Task: estimate the PBE+D4 result for fluorite-type Ga2Au (+3% strain along [001], no Poisson relaxation).
Answer: computed energy gap 0.00 eV
In the lab, unstrained Ga2Au (CaF2 type, Fm-3m) shows a band gap of 0 eV (a metal, no gap).

Task: estimate the GW (G0W0 from PBE) result for orthorhombic FeSe2 (under biaxial strain of -1.2% in the (100) plane).
Answer: computed energy gap 0.77 eV
When unstrained FeSe2 (Pnnm) is measured, the band gap is 0.9 eV.

Q: What does HSE06+D3(BJ) give for rock-salt SrS (space group Fm-3m)?
A: The computed energy gap is 3.39 eV.
Experiment gives it a band gap of 4.1 eV.

Q: What does TASK give for ordered Ga0.5Al0.5Sb (space group P-4m2)?
A: The computed energy gap is 1.19 eV.

Q: What does r²SCAN give for zincblende ZnS (space group F-43m) ((001)-plane biaxial strain: +2.4%, cell clamped out of plane)?
A: The computed energy gap is 2.44 eV.
When unstrained ZnS (β, F-43m) is measured, the band gap is 3.6 eV (0 K).

Task: estimate the HSE06@PBE result for KSe3Br (space group R3m).
Answer: computed energy gap 1.99 eV

Q: What does PBE0@PBE give for PdK2Br4 (space group P4/mmm) (at the lattice parameters of K2PdCl4)?
A: The computed energy gap is 3.02 eV.
In the lab, unstrained PdK2Br4 (P4/mmm) shows an optical gap of 1.82 eV (single crystal, 8 K, optical absorption).

Task: estimate the GW (G0W0 from PBE) result for zinc-blende AlAs (space group F-43m) (at 8 GPa).
Answer: computed energy gap 1.89 eV
Measurements on AlAs (F-43m) at ambient pressure find a band gap of 2.17 eV (298 K).

Task: estimate the GW (G0W0 from PBE) result for rocksalt BaSe (space group Fm-3m) (-0.5% axial strain in the [110] direction).
Answer: computed energy gap 3.08 eV
Experimentally, unstrained BaSe (NaCl structure, Fm-3m) has a band gap of 3.42 eV (2 K, indirect, X-Gamma).

Q: What does SCAN give for ZnO (space group F-43m)?
A: The computed energy gap is 1.08 eV.
When ZnO (F-43m) is measured, the band gap is 3.27 eV (zinc blende).

Q: What does r²SCAN give for CaPd (space group Pm-3m) (on the lattice of CaCd)?
A: The computed energy gap is 0.00 eV.

Q: What does PBE give for Mg3CaO4 (space group Pm-3m)?
A: The computed energy gap is 3.40 eV.